Within PBEsol, Sn substituting for Al in WFe2Al [P4/mmm] (1 in 8) (remark: doubtful: the cells may be in different spin or electronic states, so their differences needn't come from the stated change) is found to have a lattice constant a of 2.924 Å, a lattice constant c of 5.817 Å, a mean distance from the doped site to its 8 nearest neighbours of 2.581 Å and a change in volume per atom of 2.823 %.
V substituting for Cd in chalcopyrite CdSiAs2 [I-42d] (1 in 8) was studied in r2SCAN, where its lattice constant a equals 5.918 Å, its lattice constant c equals 10.86 Å, its mean distance from the doped site to its 4 nearest neighbours equals 2.535 Å and its change in volume per atom equals -0.864 %.
A substitutional Pd impurity at the Ag site (site 1 of 3) in Sr2Ag4SnGe3 [C222] (1-in-12 replacement) was studied in r2SCAN, where its lattice constant a equals 6.260 Å, its lattice constant b equals 6.282 Å, its lattice constant c equals 11.40 Å, its mean distance from the doped site to its 4 nearest neighbours equals 2.537 Å and its change in volume per atom equals -0.631 %.
Ru substituting for Fe (site 1 of 4) in Fe9CoPt2 [P4/mmm] (1 in 18) was studied in PBEsol, where its lattice constant a equals 3.977 Å, its lattice constant c equals 9.224 Å, its mean distance from the doped site to its 14 nearest neighbours equals 2.683 Å and its change in volume per atom equals 0.964 %.
Within r2SCAN, a substitutional Ba impurity at the K site in K2TcF6 [P-3] (1-in-6 replacement) is found to have a lattice constant a of 5.784 Å, a lattice constant c of 4.522 Å, a mean distance from the doped site to its 12 nearest neighbours of 2.818 Å and a change in volume per atom of 0.245 %.
A substitutional O impurity at the N site in Zr8C5N3 [R-3m] (1-in-6 replacement) was studied in r2SCAN, where its lattice constant a equals 6.599 Å, its lattice constant c equals 16.17 Å, its mean distance from the doped site to its 6 nearest neighbours equals 2.382 Å and its change in volume per atom equals 0.020 %.
Within r2SCAN, SnBiSe3 [P2_1/m] is found to have a lattice constant a of 6.923 Å, a lattice constant b of 4.064 Å, a lattice constant c of 10.61 Å, a density of 6.368 g/cm³, a mean distance to the nearest neighbour of 2.811 Å and a β of the conventional cell of 99.37 °.
In the lab, K3B6O10Cl (R3m) shows a = 10.075, c = 8.864 Å (296 K, diffraction). K3B6O10Cl [R3m] was studied in HSE06, where its lattice constant a equals 10.07 Å and its lattice constant c equals 8.978 Å.
A substitutional Si atom in Co [Fm-3m] (1-in-27 replacement) was studied in PBEsol, where its lattice constant a equals 3.466 Å, its mean distance from the doped site to its 12 nearest neighbours equals 2.472 Å and its change in volume per atom equals -0.403 %.
Within PBEsol, a substitutional Pd impurity at the Pt site (site 3 of 4) in Sc2Pt9Bi [P4/mmm] (1-in-18 replacement) is found to have a lattice constant a of 3.987 Å, a lattice constant c of 12.11 Å, a mean distance from the doped site to its 12 nearest neighbours of 2.799 Å and a change in volume per atom of -0.050 %.
S substituting for Se (site 3 of 5) in InGa7Te3Se5 [P3m1] (1 in 15) was studied in r²SCAN+D3(BJ), where its lattice constant a equals 3.903 Å, its lattice constant c equals 33.04 Å, its mean distance from the doped site to its 3 nearest neighbours equals 2.394 Å and its change in volume per atom equals -0.533 %.
Within r2SCAN, MgMn2O4 [Fddd] is found to have a lattice constant a of 8.028 Å, a lattice constant b of 8.103 Å and a lattice constant c of 9.343 Å.
A substitutional Ag impurity at the Zn site (next to 4 Al and 8 Zn) in Zn3Al [P4/mmm] (1-in-24 replacement) was studied in r2SCAN, where its lattice constant a equals 2.782 Å, its lattice constant c equals 7.710 Å, its mean distance from the doped site to its 12 nearest neighbours equals 2.788 Å and its change in volume per atom equals 0.585 %.
A substitutional Be impurity at the Mg site in chalcopyrite MgGeP2 (1-in-10 replacement) was studied in r2SCAN, where its lattice constant a equals 5.687 Å, its lattice constant c equals 10.68 Å, its mean distance from the doped site to its 4 nearest neighbours equals 2.271 Å and its change in volume per atom equals -2.103 %.
Within r2SCAN, a substitutional Ti impurity at the Sc site in Sc2SbBi [P6_3/mmc] (1-in-16 replacement) is found to have a lattice constant a of 4.197 Å, a lattice constant c of 13.76 Å, a mean distance from the doped site to its 6 nearest neighbours of 2.906 Å and a change in volume per atom of -1.083 %.
Within PBEsol, a substitutional Co impurity at the Ni site (site 2 of 3) in PdNi6 [R-3m] (4.17% Co doping) is found to have a lattice constant a of 2.521 Å, a lattice constant c of 42.47 Å, a mean distance from the doped site to its 12 nearest neighbours of 2.477 Å and a change in volume per atom of 0.055 %.